Calculated properties

| Crystal | Space group | System | Theory | Theoretical band gap [eV] | measured |
|---|---|---|---|---|---|
| ordered Cs0.25Li0.75F | Pm-3m | - | HSE06@PBE | 5.06 | - |
| zinc-blende AlAs | F-43m | at 0.5 GPa | GW (G₀W₀@PBE) | 2.01 | AlAs (F-43m) at ambient pressure: band gap 2.2 eV (298 K) |
| Ga2AlP2As | I-4m2 | - | HSE06@PBE | 2.14 | - |
| graphite (C) | P63/mmc | -4.5% uniaxial strain along [11-20], other dimensions held | DFT-LDA | 0.00 | unstrained C (graphite, P63/mmc): band gap 0.0 eV (0 K) |
| Li2HCl | P4/mmm | - | DFT (PBEsol) | 3.67 | - |
| c-boron nitride | - | (001) biaxial strain, ε = +1% | DFT-LDA | 4.07 | unstrained BN (zincblende, F-43m): band gap 6.4 eV (300 K) |
| NaCl-type magnesium selenide | - | - | LAK | 2.60 | MgSe (zinc blende, F-43m): band gap 4.05 eV (300 K) |
| Rb | Im-3m | at 3 GPa | AM05 | 0.00 | Rb (Im-3m) at ambient pressure: band gap 0 eV (a metal, no gap) |
| calcite-type scandium borate | - | at 1.5 gigapascals | HSE06 hybrid DFT | 6.41 | - |
| zinc-blende ZnS | - | (001) biaxial strain, ε = +0.8% | HSE06@PBE | 3.35 | unstrained ZnS (zincblende, F-43m): band gap 3.7 eV (300 K) |
| NaCl-type cesium bromide | - | - | PBE0 | 6.48 | CsBr (Pm-3m): band gap 7.3 eV |
| Ta2NbN3 | R32 | (0001) biaxial strain, ε = +3.6% | HSE06 hybrid DFT | 0.00 | - |